DFT results

## orthorhombic FeCoPtNi [Pmmm, #47], under biaxial strain of +1.6% in the (010) plane, other dimensions fixed
revTPSS results
average DOS within approximately ±0.2 eV of the Fermi level: 0.560 states/eV per atom
mean Fermi speed: 4.318 10⁵ m/s
spin polarization near the Fermi level: -37.85 %
max. atomic spin moment ms: 2.947 μ_B

## cubic BaF2 [Fm-3m], +1.6% uniaxial strain along [111], other dimensions held
GGA-PBE results
remark: doubtful
average nearest-neighbor distance: 2.709 angstrom
min. Ba–1NN distance: 2.709 angstrom

## rhombohedral Co3Sn2 [R-3m, #166]
PET-OMat-S (machine-learned potential) results
volume: 15.5 Å^3/atom

## cubic LaTiO3
GGA-PBEsol results
average DOS within approximately ±0.2 eV of the Fermi level: 0.396 states/eV per atom

## Hf2Zr2NbN5 [R3m], -4.5% biaxial strain in the (0001) plane
SevenNet-0 (machine-learned potential) results
strain-induced change in total energy: 46.96 meV per atom
mean in-plane normal stress in the tension-positive convention: -14.72 GPa

## rhombohedral YSc4N5 [R-3m, #166], -0.8% (10-10) biaxial strain
GGA-PBEsol results
perpendicular strain ε⊥ along the (10-10) normal: 0.403 %

## tetragonal SrLaCuO4 [I4mm, #107]
PW91+U results
calculated energy band gap: 0.00 eV

## trigonal In2AlP3 [P3m1, #156]
PET-OMAD-S (machine-learned potential) results
compression modulus: 70 GPa

## trigonal Ga2AlAs3 [P3m1, #156], under biaxial strain of -2.4% in the (10-10) plane, other dimensions fixed
PBE+D4 results
strain-induced change in total energy: 15.10 meV per atom
mean in-plane normal stress in the tension-positive convention: -4.663 GPa

## tetragonal BiSbO4 [P-4m2, #115], at 5 GPa
PET-MAD-S 1.6 (machine-learned potential) results
volume: 12.2 Å^3/atom
measured: BiSbO4 (C2/c) at ambient pressure: volume 12.86 Å³/atom (293 K, diffraction)

## rock-salt RbH
GW (G₀W₀@PBE) results
calculated smallest direct gap: 5.221 eV
measured: band gap 4.91 eV (powder, optical transmission)

## CrNbCSi [R3m], -2% biaxial strain in the (0001) plane
GGA-PBEsol results
volume: 11.9 Å^3/atom

## trigonal Sc2S2Se [P-3m1, #164]
RPBE results
remark: doubtful: it includes the strain energy of another functional's geometry
formation energy per atom: -1.43 eV atom⁻¹

## rhombohedral PdCoOSe [R3m, #160], uniaxial [0001] strain of +1.5%
WC results
calculated energy band gap: 0.00 eV

## hexagonal RbCl [P63/mmc, #194]
MS2 results
volume: 44.8 Å^3/atom
measured: RbCl (Fm-3m): volume 35.60 Å³/atom (diffraction)

## Al2PAs [P3m1], +0.5% uniaxial strain along [11-20]
HSEsol results
calculated energy band gap: 1.86 eV